Computed values

DFT-HSE06 run on CuInSiS4 in I-4, +1% biaxial strain in the (001) plane, other dimensions held finished: theoretical Eg^dir = 2.773 eV
DFT-HSE06 run on MgCN2 in Pnma, no. 62 finished: theoretical Eg^dir = 5.722 eV
DFT-HSE06 run on Sc2PbSnO6 in R3, +3% biaxial strain in the (0001) plane, other dimensions held finished: theoretical Eg^dir = 3.485 eV, total energy per atom referenced to zero strain = 27.51 meV atom⁻¹, average in-plane stress (tensile positive) = 10.61 GPa
DD-RSH-CAM run on Ca2SSe in P-4m2 finished: theoretical Eg^dir = 5.012 eV
HSE12 run on Sr2SbH in P4/nmm, no. 129, at the lattice parameters of Ca2SbH finished: theoretical Eg^dir = 1.440 eV
DFT-HSE06 run on ordered In0.4Ga0.6As in I-4m2, no. 119 finished: theoretical Eg^dir = 0.751 eV [experiment: In0.4Ga0.6As (alloy, F-43m): band gap 0.9 eV (polycrystal, direct, n-type, extrapolated to 0 K, optical absorption)]
GW (G0W0@r2SCAN) run on thortveitite-type In2Si2O7 finished: theoretical Eg^dir = 5.333 eV
rVV10 run on ordered In0.5Ga0.5BiS in Cm, no. 8 (remark: doubtful: the gap is so narrow that the bands may be crossed or inverted) finished: theoretical Eg^dir = 0.133 eV
rVV10 run on O1-NiO2 (remark: doubtful: it relaxed to a cell whose proportions differ from the given one's by over 8%) finished: theoretical Eg^dir = 0.930 eV
DFT (LDA) run on MgZn2S2Te in P3m1 finished: theoretical Eg^dir = 0.371 eV
B1WC run on CdO in P6_3/m, no. 176 finished: theoretical Eg^dir = 1.387 eV [experiment: CdO (Fm-3m): smallest direct gap 2.28 eV]
DFT (LDA) run on SiP in R-3m, no. 166 finished: theoretical Eg^dir = 1.869 eV [experiment: SiP (Cmc21): band gap 1.71 eV]
DD-RSH-CAM run on ordered Cs0.5Rb0.5Se in Pmc2_1, no. 26, at the lattice parameters of CsRbTe2 finished: theoretical Eg^dir = 3.506 eV
DFT-PBEsol run on SrHfO3 in Imma, no. 74 finished: theoretical Eg^dir = 4.001 eV [experiment: SrHfO3 (Pnma): band gap 6.1 eV (film, spectroscopic ellipsometry)]
r2SCAN+D3(BJ) run on ordered W0.25Mo0.75S0.25Se1.75 in P3m1, no. 156, P = 3 GPa finished: theoretical Eg^dir = 1.030 eV
M06 run on YAlF6 in Fm-3m, no. 225 finished: theoretical Eg^dir = 8.876 eV
GW (G0W0@HSE06) run on ordered Sc0.5Al0.5N in P3m1, no. 156, P = 10 GPa finished: theoretical Eg^dir = 3.549 eV
HLE17 run on Ge2TeSe4S2 in C2, no. 5, -3% strain along the [010] axis, no transverse cell relaxation (remark: doubtful: the gap is so narrow that the bands may be crossed or inverted) finished: theoretical Eg^dir = 0.749 eV
DFT-HSE06 run on ordered Sc0.5Ga0.5N in P-3m1, no. 164 finished: theoretical Eg^dir = 2.094 eV
DFT-HSE06 run on LaYCN2O2 in P3m1, no. 156 finished: theoretical Eg^dir = 5.157 eV
DFT-r2SCAN run on Cd6Te5Se in Cm, no. 8 finished: theoretical Eg^dir = 0.978 eV
DFT-HSE06 run on RbKZnO2 in I4mm, no. 107 finished: theoretical Eg^dir = 3.433 eV
r2SCAN+SOC run on ordered In0.5Al0.25Ga0.25S in Cm, no. 8, +1% biaxial strain parallel to (010) finished: theoretical Eg^dir = 1.830 eV
TASK run on Ag2ZnGeS2Te2 in Fmm2, no. 42 finished: theoretical Eg^dir = 0.344 eV